Computed values

Mn9Co4Ga11 in C2/m by r2SCAN -> ΔE for the lowest-energy site swap of two unlike atoms -0.03 eV
Cu2CdGeTeSe3 in Cm by HSE06 -> calculated bandgap 0.81 eV
Th2Al3Si in Pmm2, (102) face by r2SCAN -> surface energy 1.15 J/m²
Co2Ni2Cu in P-3m1 by r2SCAN -> modulus of rigidity (G) 95 GPa, E-modulus 248 GPa
CdIn4Sb4Se in Cm by HSE06 -> calculated E_g^dir 0.45 eV, calculated band gap with SOC 0.25 eV
AgInSe2 in R-3m by HSE06 -> calculated E_g^dir 0.27 eV, calculated band gap with SOC 0.15 eV [expt.: AgInSe2 (chalcopyrite, I-42d): band gap = 1.24 eV]
PrIr3B2 in P6/mmm by PBEsol -> mean atomic volume 13.6 Å3/atom [expt.: volume = 13.60 Å³/atom (diffraction)]
Ca3Al2P4 in C2/c by HSE06 -> N_v*K* for holes (HSE06) 1.3, HSE06 hole effective mass along the lightest direction 0.21 m_e, m_h* in the heaviest direction (HSE06) 1.03 m_e, HSE06 minimum direct VB1–VB2 splitting near the VBM 0.41 eV, assured hole complexity factor calculated with the HSE06 hybrid functional 1.3, assured HSE06 hole DOS effective mass 0.49 m_e
TiNiZn2 in Fm-3m by r2SCAN -> formation energy from the elements -0.23 eV/atom
post-perovskite MgSiO3 by r²SCAN, harmonic -> min ω_opt(Γ) (r2SCAN, < 0 if imaginary) 207 cm-1, highest zone-centre mode frequency from r²SCAN, neglecting LO–TO splitting 828 cm-1, ω_min at cell-doubling q-points (r2SCAN, negative if imaginary) 110 cm-1, r2SCAN most negative phonon frequency (0 if no imaginary modes) 0 cm-1, highest frequency in the r²SCAN phonon dispersion 948 cm-1, first moment of the normalized r2SCAN phonon density of states 489 cm-1 [expt.: MgSiO3 (R-3): highest zone-centre phonon = 802 cm⁻¹ (powder, 293 K, Raman spectroscopy)]
HeHf36 in P-6m2, spin-unpolarized by r2SCAN -> volumetric mass density 13.15 g cm⁻³, atomisation energy per atom 6.12 eV/atom, density of states at the Fermi level 0.615 per eV per atom
Ca4CoO6 in R-3c by r²SCAN+rVV10 -> B_0 130 GPa
Sr2Ni9Zn in Cmmm, (010) surface by r2SCAN -> surface energy 1.35 J/m²
AlS in P63/mmc by HSE06 -> calculated bandgap 2.10 eV
Pb2MnReO6 in C2/m by r2SCAN -> formation energy from the elements -1.59 eV/atom
Li4Mn3Ti5O16 in P21, neutral oxygen monovacancy, O-rich growth conditions by r²SCAN+U -> E_f 3.29 eV